Computed values

Within DFT (LDA), Mg2SeTe (R3m) is found to have a volume of 29.3 Å³/atom.
SrSnS3 (Pnma) (+4.5% strain applied along the [100] axis) was studied in PBE+D3(BJ), where its volume equals 23.1 Å³/atom.
cubic perovskite BaZrO3 was studied in AM05, where its volume equals 14.7 Å³/atom. Experimentally, it has a volume of 14.73 Å³/atom (diffraction).
WMoSe2Te2 (P-6m2) (-1.2% biaxial strain in the (0001) plane) was studied in DFT (LDA), where its volume equals 21.1 Å³/atom.
Within DFT (r2SCAN), IrCo2NiAl4 (Pmmm) (-2.25% biaxial strain in the (001) plane) (remark: doubtful) is found to have a volume of 11.8 Å³/atom.
KLaHfNbO6 (F-43m) (3 GPa) was studied in PET-MAD-S 1.6 (machine-learned potential), where its volume equals 13.2 Å³/atom.
Within DFT (PBEsol), ScGaMgO4 (R3m) is found to have a volume of 11.2 Å³/atom.
Ta2WMoP4 (Pmm2) (-1% strain applied along the [100] axis) was studied in PET-OMAD-S (machine-learned potential), where its volume equals 14.7 Å³/atom.
Within PET-OMat-S (machine-learned potential), WMo2 (Fmmm) (+3% strain applied along the [001] axis) is found to have a volume of 16.1 Å³/atom.
Within DFT (r2SCAN), TaWNi6 (P-6m2) (-1.6% biaxial strain parallel to (0001)) is found to have a volume of 11.6 Å³/atom.
Bi3InS3Se3 (R3m) (-2% biaxial strain parallel to (001)) was studied in PBE+D3(BJ), where its volume equals 25.5 Å³/atom.
Within DFT (PBE), W2Co2CS (Pmn2_1) (+2% strain applied along the [010] axis) is found to have a volume of 11.4 Å³/atom.
HfTiCSi (Pmn2_1) (-1.2% biaxial strain parallel to (001)) was studied in SCAN, where its volume equals 13.8 Å³/atom.
CdZnS2 (P3m1) was studied in SevenNet-0 (machine-learned potential), where its volume equals 23.1 Å³/atom.
Within DFT (PBE), TlGaSe2 (I222) (+3% strain applied along the [010] axis) is found to have a volume of 27.9 Å³/atom. In the lab, unstrained TlGaSe2 (I4/mcm) shows a volume of 26.01 Å³/atom (diffraction).
Within PBE+D3(BJ), WMoN2Cl2 (P-6m2) is found to have a volume of 13.6 Å³/atom.
Within DFT (PBEsol), Sr2AlBiO6 (Fm-3m) is found to have a volume of 12.5 Å³/atom.
Within DFT (PBEsol), NiIn2SnO6 (P-6m2) is found to have a volume of 12.3 Å³/atom.
SnSiO4 (Pmmm) (at 20 GPa) was studied in rigid-ion Morse (force field), where its volume equals 9.5 Å³/atom.
Within DFT (PBE), GeCSi2O8 (C2) is found to have a volume of 12.4 Å³/atom.
Within PET-OMat-S+D3(BJ) (machine-learned potential), 15R-ZnS (R3m) is found to have a volume of 19.5 Å³/atom. Measurements on it find a volume of 19.85 Å³/atom (15-layer polytype, diffraction).
SnGe (P63mc) (+0.8% uniaxial strain along [11-20]) was studied in DFT (r2SCAN), where its volume equals 28.9 Å³/atom.
Ni2Cu3Al3 (C2/m) (-1.5% biaxial strain in the (010) plane) was studied in PET-OMAD-S (machine-learned potential), where its volume equals 12.0 Å³/atom.
Within PBE+D3(BJ), Nb4S7Se (Cm) is found to have a volume of 19.1 Å³/atom.
B-Ta2O5 was studied in optB88-vdW, where its volume equals 11.9 Å³/atom. As measured, Ta2O5 (Pmmm) has a volume of 12.73 Å³/atom (diffraction).
Within DFT (PBEsol), L12 PdCu3 (Pm-3m) is found to have a volume of 12.2 Å³/atom. As measured, it has a volume of 12.56 Å³/atom (diffraction).
In2O3 (Pbcn) was studied in DFT (PBE), where its volume equals 12.9 Å³/atom. Experimentally, In2O3 (R-3c) has a volume of 12.61 Å³/atom (diffraction).
cubic SrTiO3 (Pm-3m) (4 GPa) was studied in WC, where its volume equals 11.6 Å³/atom. Measurements on SrTiO3 (Pm-3m) at ambient pressure find a volume of 11.91 Å³/atom (diffraction).
HfZr (P-6m2) was studied in PET-MAD-S 1.6 (machine-learned potential), where its volume equals 23.0 Å³/atom.
Within DFT (PBEsol), ε-NbN is found to have a volume of 10.5 Å³/atom. Experiment gives NbN (Fm-3m) a volume of 10.47 Å³/atom (diffraction).
InGa2N3 (Cm) was studied in GFN1-xTB (tight binding), where its volume equals 14.2 Å³/atom.
InPS4 (I-4) (-0.75% biaxial strain parallel to (100)) was studied in DFT (PBEsol), where its volume equals 23.6 Å³/atom. As measured, unstrained InPS4 (I-4) has a volume of 23.87 Å³/atom (diffraction).